DFT results

When orthorhombic Ga3Al2P3Sb2 in Imm2, orthorhombic (-3% (001) biaxial strain) is calculated with r²SCAN, the average volume per atom is 23 Å^3/atom.

We ran vdW-DF2 on monoclinic ZrTiSe4 in P2/m, monoclinic (+1.5% (100) biaxial strain) and found that its total energy per atom referenced to zero strain is 4.451 meV/atom and its ⟨σ∥⟩ (tension positive) is 1.668 GPa.

We ran HSE on chalcopyrite CuInTe2 (uniaxial [100] strain of -1%) and found that its calculated energy band gap is 1.0 eV. In experiments on unstrained CuInTe2 (I-42d), the band gap is 0.95 eV.

When rhombohedral MnHfF6 in R-3, rhombohedral (using the MnTiF6 cell parameters) is calculated with HSE, the total magnetic moment per atom is 0.6 μ_B/atom.